Computed values

## isolated zirconium atom adsorbed on the graphene basal plane
rev-vdW-DF2 results
remark: the same calculation in r2SCAN+rVV10 missed its lab check on metal adatoms
atomic adsorption energy with respect to the isolated atom (negative means binding): -2.157 eV

## the reaction H2* + Br* → HBr* + H* on Mo/N-terminated β-Mo2N(001)
optB88-vdW//rev-vdW-DF2 results
remark: not checked against measurements
ΔE of reaction with adsorbates at infinite separation: 1.90 eV

## gas-phase oxidative-addition TS for Rh(CH2CHCH2)(CO)2 + NH3 → RhH(CH2CHCH2)(NH2)(CO)2, on the singlet surface
ωB97X-D3(BJ) results
breaking N–H bond length: 1.61 Å
N–H Mayer BO (bond being broken): 0.37
incipient Rh–N bond distance: 2.11 Å
Mayer bond order (MBO) of the Rh–N bond being formed: 0.60
incipient Rh–H bond distance: 1.57 Å
Mayer bond order (MBO) of the Rh–H bond being formed: 0.61

## CH3CH2CH2 adsorbed on Si/Ti-terminated C54-TiSi2(131) (axes a < b < c)
optB88-vdW//rev-vdW-DF2 results
remark: the same calculation in rev-vdW-DF2 missed its lab check
formation energy (reference species: CH4(g), H2(g)): 1.08 eV

## interstitial H in amorphous In-Ga-Zn-O with an In:Ga:Zn atomic ratio of 5:1:6, net charge -1, H bridging three In atoms at 1.89, 2.00 and 2.18 Å, minimum H–O separation 2.51 Å
r2SCAN results
remark: a learned potential made the glass; this method's wavenumbers just missed their lab check
largest harmonic wavenumber of the hydrogen vibrations: 1500 cm⁻¹
net Bader charge of H: -0.50 e

## the gas-phase dissociation IrO2H2 → Ir(O)H2 + O
B2GP-PLYP-D3(BJ)//ωB97X-D3(BJ) results
remark: not checked against measurements
D_0: 4.99 eV

## bare Ru(0001), band of the in-plane vibration of H bonded to three Ru (the lower in wavenumber of 2 such; one mode per cell) at the reacting site after the step H2O → OH* + H* (H2O dissociates at a bond to H), 1.0 nm² cell
rev-vdW-DF2 results
remark: not checked against measurements; the product may have lower forms
out-of-plane IR intensity per cell: 0.0 km/mol

## the gas-phase reaction Si(OCH3)3(CH2CH2CH3) + SiH(OSiH3)3 → SiH(OCH3)2(CH2CH2CH3) + Si(OCH3)(OSiH3)3, second reactant: a molecular model of a hydride; surface modeled: silica
PW6B95-D3(BJ)//ωB97X-D3(BJ) results
remark: not checked against measurements
singlet TS enthalpy relative to isolated reactants (T = 298 K): 69.4 kJ mol⁻¹

## 4H-silicon carbide, Sb-on-C substitution, 4H polytype, C(h) site, q = +1, no phonon-carrier scattering, defect concentration 1×10²⁰ cm⁻³, directionally averaged
PBEsol (partly with r2SCAN force constants) + T-matrix and Boltzmann transport results
remark: the same calculation in r2SCAN missed its lab check on dopants that give free carriers; from a small supercell, whose images affect the defect strongly
lattice thermal conductivity at 300 K with defect scattering from the mass difference only: 148 W/(m·K)

## bare monoclinic ZrO2(-111), Ru atom (bonded to 10 C) of intact adsorbed Ru(EtCp)2, coverage 0.75 per nm²
r2SCAN on r2SCAN+rVV10 geometries results
ground-state Bader charge of Ru: 0.59 e
Bader charge of Ru with the core hole (hole charge included): 0.36 e
extra electrons in the adsorbate's Bader volumes with the core hole relative to the ground state (overestimate of charge transfer): 0.10

## single Zn atom on a pristine 2D GaSe sheet, one monolayer thick and freestanding, initial adsorption site, periodic layer of 64 atoms per supercell
HSE06+rVV10 on r2SCAN+rVV10 geometries results
E_HOMO − E_vac (atom side): -5.93 eV
E_LUMO − E_vac (atom side): -3.39 eV

## single Mo atom on suspended single-layer 1H-TaS2 with one V_S in the top face, adsorption minimum, atom coming from beneath the sheet
rev-vdW-DF2 results
q_Bader(Mo): 0.71 e
atomic moment of molybdenum by Hirshfeld analysis: 0.00 μ_B
net spin moment: 0 μ_B
closest Mo–S distance: 2.32 Å
closest Mo–Ta distance: 2.71 Å

## cleavage of the GeCl2–C2H4 bond in gas-phase GeCl2(C2H4)
PBE0-D3(BJ)//ωB97X-D3(BJ) results
remark: not checked against measurements
D_0: 0.32 eV

## two-atom system of uncharged Be and Y in free space, most stable electronic state found
scalar-relativistic r2SCAN results
energy of the HOMO with the atoms 0.1 Å apart: -4.14 eV
energy of the HOMO with the atoms 0.125 Å apart: -4.14 eV
energy of the HOMO with the atoms 0.15 Å apart: -4.15 eV
energy of the HOMO with the atoms 0.2 Å apart: -4.23 eV
energy of the HOMO with the atoms 0.25 Å apart: -4.31 eV
energy of the HOMO with the atoms 0.3 Å apart: -3.75 eV

## CaPd3O4 (Pm-3n, #223)
r2SCAN results
lattice parameter along the a axis: 5.761 Å
expt.: a = 5.747 Å (diffraction)

## clean GaN(10-10), reaction Be (adatom) + Ga (top layer) → Be (top layer) + Ga (adatom) (an adatom's exchange into the top layer), 1.32 nm² cell
r2SCAN+rVV10 results
lower bound on the imaginary frequency of the transition state: 170 cm⁻¹

## Hf5Sn3 (P6_3/mcm, #193), at the r2SCAN equilibrium geometry
r2SCAN + Boltzmann transport with a constant relaxation time results
remark: this method missed its lab check on Hall coefficients for a constant mean free path
initial slope dρ_H/dB of the ordinary Hall resistivity for B ∥ a at 295 K (negative if electron-like): -0.874 ×10⁻¹⁰ m³/C
weak-field ordinary Hall constant at 295 K for a c-axis field (positive if hole-like): 12.8 ×10⁻¹⁰ m³/C
directional mean of the ordinary Hall coefficient for ωcτ ≪ 1 at 295 K (RH < 0 for electrons): 3.69 ×10⁻¹⁰ m³/C

## rutile TiO2 with 1 W for Ti and 2 N for O in 8 formula units, lowest arrangement found, stress-free, space group Cm, the ideal rutile cell's axes a ≤ b
LDA results
remark: the same calculation in r2SCAN+rVV10 missed its lab check; the cell is polar, so this may be a frozen ferroelectric's response; undoped rutile TiO2 comes out much too soft
soft-mode frequency along the a axis: 48 cm⁻¹
ω_soft (E ∥ b): 48 cm⁻¹
c-axis soft-mode frequency: 43 cm⁻¹
ratio of the soft-mode dielectric strength to the ionic permittivity along a: 0.33
b-axis soft-mode contribution normalized to the b-axis ionic dielectric constant: 0.33
soft-mode share of the c-axis lattice permittivity: 0.16

## gaseous CH2NH2, name: aminomethyl radical
ωB97M-V//ωB97X-D3(BJ) results
remark: not checked against measurements
vertical ionization energy: 7.01 eV

## non-crystalline In–Ga–Zn oxide with [In]:[Ga]:[Zn] = 2:1:2, O atom (bonded to 1 In, 2 Ga and 1 Zn; 3.22 Å from the defect) at an O vacancy (charge 0; the missing O was bonded to 1 In, 1 Ga and 2 Zn; nearest metals Zn at 1.5 Å, Ga at 1.7 Å, In at 1.9 Å, Zn at 2.6 Å and Zn at 3.6 Å)
HSE06 on r2SCAN geometries results
remark: such values missed their lab check; a learned potential made the glass
nuclear quadrupole coupling constant C_Q of ¹⁷O: -3.28 MHz

## gaseous MoBr2, name: molybdenum dibromide
binary-encounter-Bethe (BEB) theory on Hartree-Fock orbitals with an ωB97M-V threshold results
remark: not checked against measurements; Hartree-Fock's electronic state may differ from DFT's
kiz (Maxwellian, Te = 2 eV): 4.7e-16 m³/s
kiz (Maxwellian, Te = 3 eV): 3.7e-15 m³/s
kiz (Maxwellian, Te = 5 eV): 2.2e-14 m³/s
kiz (Maxwellian, Te = 10 eV): 1e-13 m³/s

## aqueous [Cu(C3H4N2)(H2O)3]⁺, roughly seesaw, singlet, ligand bound by 1 ring N, protonated at ring N; ligand, in any protonation state: pyrazole
B3LYP-D4/C-PCM with no outer waters results
highest harmonic frequency: 3847 cm⁻¹

## Sc2RuIn (P4/mmm, #123)
LAK results
remark: not checked against measurements
Sharvin conductance per unit area through the (001) plane: 0.460 ×10¹⁵ S/m²
Sharvin conductance per unit area through the (100) plane: 0.300 ×10¹⁵ S/m²
Sharvin conductance per unit area through the (110) plane: 0.339 ×10¹⁵ S/m²
Sharvin conductance per unit area through the (101) plane: 0.370 ×10¹⁵ S/m²
Sharvin conductance per unit area through the (111) plane: 0.375 ×10¹⁵ S/m²
mean ballistic G/A, averaged over all planes: 0.402 ×10¹⁵ S/m²

## H_i in a-Ga-Zn-O (Ga:Zn = 5:1), 174-atom supercell, sample 7, EF at the CBM, referenced to ½H2
r2SCAN results
remark: a learned potential made the glass; not checked against measurements
site-minimum formation energy, charge +1: -0.35 eV
formation energy E_f at the most favorable site for charge -1, with the -1 state restricted to the hydride: 0.75 eV